When SnPbGeSiO₈ (P2, monoclinic) is calculated with GGA-PBE, the volume is 11.2 Å³/atom.
We ran MACE-MPA-0 (machine-learned potential) on LaBi₃ (Pm-3m, cubic) and found that its volume is 31.5 Å³/atom.
We ran DFT-LDA on Tl2GeCl3I3 (R3m) and found that its volume is 29.6 Å³/atom.
When O1-NiO₂ (P-3m1, trigonal) is calculated with PBE+D3(BJ), the volume is 10.1 Å³/atom.
We ran r²SCAN on Ga2NP (R3m) and found that its volume is 15.7 Å³/atom.
We ran GGA-PBEsol on Al₃Ga₃AsP₅ (Cm, monoclinic) and found that its volume is 20.7 Å³/atom.
We ran PET-OMat-S (machine-learned potential) on BaMg2Sb2 (P4/nmm) and found that its volume is 30.8 Å³/atom. Experimentally, BaMg2Sb2 (P-3m1) has a volume of 31.92 Å³/atom (diffraction).
When ScGaN₂ (Pmmn, orthorhombic) is calculated with GGA-PBE, the volume is 10.7 Å³/atom.